DFT results

Task: estimate the r2SCAN result for Ti₂WCr₃ in No. 123.
Answer: density 8.444 g/cm³, average nearest-neighbor distance 2.636 Å, unit-cell parameter a 3.042 Å, lattice constant c 9.258 Å and average distance from the Cr site to its first coordination shell 2.779 Å

Q: What does r²SCAN+D3(BJ) give for Ta2GaSe2 in R-3m?
A: The unit-cell parameter a is 3.262 Å, the lattice constant c is 31.67 Å, the density is 10.06 g/cm³, the average nearest-neighbor distance is 2.586 Å, the minimum distance from Se to its nearest neighbors is 2.540 Å and the first-shell Se bond distance (max.) is 2.540 Å.

Q: What does r2SCAN give for Zn4SSe2Te in C222?
A: The E_form is -0.79 eV atom⁻¹.

Q: What does SevenNet-0 (machine-learned potential) give for V₄CoNi₃Si₄ in No. 25 (4 GPa)?
A: The mean atomic volume is 13.4 Å3/atom.

Q: What does SOGGA11 give for Zr4Fe7Ge6 in Im-3m (remark: doubtful)?
A: The mean density of states in a window of roughly ±0.4 eV centred on EF is 0.900 states/eV per atom, the spin polarization near the Fermi level is -27.58 % and the largest atomic spin magnetic moment is 1.240 μB.

Q: What does LDA give for D019 WIr₃ ([11-20], [1-100] shear strain component = +4.5%)?
A: The calculated Eg is 0.00 eV.

Task: estimate the r2SCAN result for RbIBr₂ in No. 166 (+2.4% uniaxial strain parallel to [0001]).
Answer: electron effective mass m* 0.81 m_0

Task: estimate the LDA result for Ti4Ni5Ga in P4/mmm (remark: doubtful: it includes the strain energy of another functional's geometry).
Answer: E_form -0.40 eV atom⁻¹

Q: What does HSEsol give for Nb₄AlC₂ in No. 166?
A: The mean density of states in a window of roughly ±0.2 eV centred on EF is 0.399 states/eV per atom.

Q: What does rVV10 give for VPt₄Se₈Te₂ in No. 156?
A: The magnetization M is 0.10 Bohr magnetons per atom.

Q: What does BEEF-vdW give for Rb₂NaBi in No. 194?
A: The mean atomic volume is 47.0 Å3/atom.

Q: What does sX-LDA give for K₂PdHg₂Cl₈ in No. 12 (+3% (100) biaxial strain, out-of-plane dimension fixed)?
A: The calculated minimum direct band gap is 3.451 eV.

Experiment gives unstrained K2GeF6 (P-3m1) a volume of 14.13 Å³/atom (diffraction).
Task: estimate the vdW-DF-cx result for trigonal K₂GeF₆ (biaxial ε∥ = +2.4%, (0001) plane).
Answer: mean atomic volume 15.2 Å3/atom

Q: What does MACE-MPA-0 (machine-learned potential) give for ZrWCoSi₂ in No. 119?
A: The E_form is -0.38 eV atom⁻¹.

Task: estimate the HSE06 result for Al₃B₃P₄As₂ in No. 156.
Answer: mean atomic volume 16.6 Å3/atom

Q: What does vdW-DF-cx give for Pt₇In₃ in No. 12?
A: The mean density of states in a window of roughly ±0.2 eV centred on EF is 0.551 states/eV per atom.